Calculated properties

- intermetallic HfZrRuCo (space group F-43m): r²SCAN unit cell dimension a 6.448 angstrom, ρ 10.65 g/cc, average distance from each atom to its closest neighbor 2.792 angstrom
- 4H-Ge (space group P63/mmc): r²SCAN Voigt–Reuss–Hill shear modulus 54.70 GPa, E<sub>Hill</sub> 132.5 GPa, elastic stiffness constant C<sub>11</sub> 152.4 GPa, elastic stiffness constant C<sub>12</sub> 39.43 GPa, elastic stiffness constant C<sub>13</sub> 31.42 GPa; vs experimental value: Ge (Fd-3m): shear modulus = 55.3 GPa, Young's modulus = 128 GPa